DFT results

According to revTPSS, LiAlSe₂(010) surface [Pna2₁] (8.3 Å slab) (remark: doubtful: it includes the strain energy of another functional's geometry) has a surface energy of 0.45 J/m².
According to PET-OMat-S (machine-learned potential), Sc5GeS5 [C2/m] has a shear modulus (Hill average) of 52.34 GPa, a Young's modulus (Hill average) of 128.3 GPa, a Poisson's ratio (Hill average) of 0.225, a longitudinal speed of sound in a polycrystal of 6.531 km/s, a transverse speed of sound in a polycrystal of 3.890 km/s and an elastic Debye temperature of 472.5 K.
At the DFT (PBEsol) level, Ga(Pt) in PtPdCuSn [I4̄m2] (1/8 substitution) shows a density of states within about 0.4 eV of the Fermi level of 0.384 states/eV per atom.
According to hybrid DFT (HSE06), Cu(Mn) in Hf₂MnB₂ [P4/mbm] (1/6 substitution) has a density of states within about 0.4 eV of the Fermi level of 0.281 states/eV per atom.
At the r2SCAN+SOC level, NaZrS2 [R-3m] shows a volume of 19.8 Å³ per atom.
At the r2SCAN+D3(BJ) level, Zr₄NbPd₃(110) surface [P4/mmm] (4.8 Å slab) shows a surface energy of 1.94 J/m².
According to HISS, the (110) surface of CrRh [P4/mmm] (7.4 Å film) has a density of states within about 0.2 eV of the Fermi level of 0.417 states/eV per atom, a spin polarisation near the Fermi level of 53.58 % and a largest spin moment on one atom of 4.000 μB.
At the hybrid DFT (HSE06) level, the (001) surface of MgCuP [P4/nmm] (12.2 Å film) shows a mean distance to the nearest neighbour of 2.528 Å, a distance between the film's outermost nuclei of 10.05 Å and a shortest distance between two atoms of 2.438 Å.
At the DFT (r2SCAN) level, Ti substituting for Ir in MoIr3 [P63/mmc] (1 in 18) shows a lattice constant a of 5.505 Å, a lattice constant c of 4.396 Å, a mean distance from the doped site to its 12 nearest neighbours of 2.731 Å and a change in volume per atom of 0.373 %.
At the WC level, BaIn₂O₄ [P2₁/m] shows a computed widest gap near the Fermi level of 2.186 eV and a computed gap between filled and empty levels of 2.186 eV. Experiment gives BaIn2O4 (monoclinic, P21/c) a band gap of 2.8 eV (powder, diffuse reflectance).
According to r2SCAN+rVV10+SOC, W substituting for Ta (site 1 of 3) in Ta3Nb5C4 [P3m1] (1 in 12) (remark: doubtful: it includes the strain energy of another functional's geometry) has a substitution energy of 1.01 eV.
According to PBEsol+SOC, Cs2RuCl6 [Fm-3m] has a largest spin moment on one atom of 1.391 μB and a largest orbital moment on one atom, in size of 0.303 μB.
According to DFT (PBEsol), a neutral Ag vacancy in AgCuPS4 [I-4] (35-atom cell, from the pure elements) has a formation energy of 1.04 eV.
According to HISS, the (100) surface of BaFeSi3 [I4mm] (12.7 Å film) has a computed band gap of 0.00 eV.
At the r2SCAN+SOC level, CdSbP(100) surface [C2] (8.8 Å slab) (remark: doubtful: it includes the strain energy of another functional's geometry) shows a surface energy of 0.50 J/m².
At the r2SCAN+SOC level, YWN3 [C2/m] shows a mean electron effective mass of 0.47 electron masses.